First-principles data

compound & space group & system & theory & volume per atom [Å³ per atom] & expt. \\
\hline
ScMn2Ge4 & I4/mmm & - & r2SCAN meta-GGA & 16.5 & - \\
CuAuSn$_8$ & C222, No. 21 & - & DFT (PBEsol) & 24.0 & - \\
Hf3NbC2Si2 & P3m1 & +3% uniaxial strain along [1-100] & DFT (PBEsol) & 14.9 & - \\
TiNi$_3$ & Pmmn, No. 59 & at 15 GPa & DFT (PBEsol) & 10.7 & TiNi3 (P63/mmc) at ambient pressure: volume = 11.67 Å³/atom (diffraction) \\
Ti$_4$C$_3$As & R$\bar{3}$m, No. 166 & - & r2SCAN meta-GGA & 11.8 & - \\
In$_6$WO$_{12}$ & R$\bar{3}$, No. 148 & +1.6% biaxial strain in the (10-10) plane & DFT (PBEsol) & 12.5 & unstrained In6WO12 (R-3): volume = 12.19 Å³/atom (diffraction) \\
KYCoCl$_6$ & P312, No. 149 & - & DFT (PBEsol) & 28.0 & - \\
Rb$_2$K$_2$ZnP$_2$ & R$\bar{3}$m, No. 166 & - & r2SCAN meta-GGA & 36.3 & - \\
Ag$_7$Al & I4/mmm, No. 139 & - & GFN1-xTB (tight binding) & 18.5 & - \\
LaCu2BiO2S2 & Cmm2 & - & r2SCAN meta-GGA & 16.5 & - \\
ordered AgAlS$_{0.5}$Te$_{1.5}$ & Pc, No. 7 & P1 order with 42% unlike pairs & PET-OMat-S (machine-learned potential) & 28.8 & - \\
ordered Rb$_2$Cd$_{0.5}$Zn$_{0.5}$Sn & C2/m, No. 12 & - & DFT (PBEsol) & 39.0 & - \\
ScTaCoZn & P4mm, No. 99 & - & DFT (PBEsol) & 15.5 & - \\
PdCu & R$\bar{3}$m, No. 166 & at 3 GPa & DFT (PBEsol) & 12.9 & PdCu (Pm-3m) at ambient pressure: volume = 13.34 Å³/atom (diffraction) \\
bromine & Cmce, No. 64 & - & r2SCAN+D3(BJ) & 31.3 & volume = 31.89 Å³/atom (5 K, diffraction) \\
TiTeSe$_4$O$_{12}$ & P$\bar{1}$, No. 2 & - & MACE-MPA-0 (machine-learned potential) & 16.2 & - \\
TiAu$_6$Sn & C2/m, No. 12 & +0.75% biaxial strain in the (001) plane & r2SCAN meta-GGA & 18.0 & - \\
K$_2$TiN$_2$ & P$\bar{3}$m1, No. 164 & +1.2% biaxial strain in the (0001) plane & r2SCAN meta-GGA & 18.9 & - \\
cesium orthovanadate & Imm2, No. 44 & - & HSE06 hybrid DFT & 24.5 & - \\
Fe$_5$Pt$_3$ & C2/m, No. 12 & - & SevenNet-0 (machine-learned potential) & 13.4 & - \\
ordered Mg$_{0.375}$Hg$_{0.125}$Zn$_{0.5}$Te & P3m1, No. 156 & - & DFT (PBEsol) & 30.8 & - \\
C14 YOs$_2$ & - & - & DFT (PBEsol) & 17.5 & - \\
Cu$_{2}$Fe$_{3}$Ho & P6/mmm, No. 191 & - & BEEF-vdW & 15.1 & - \\
ordered Ga$_{0.25}$Al$_{0.75}$P$_{0.5}$As$_{0.5}$ & Amm2, No. 38 & -1.6% biaxial strain in the (010) plane & GFN1-xTB (tight binding) & 21.4 & - \\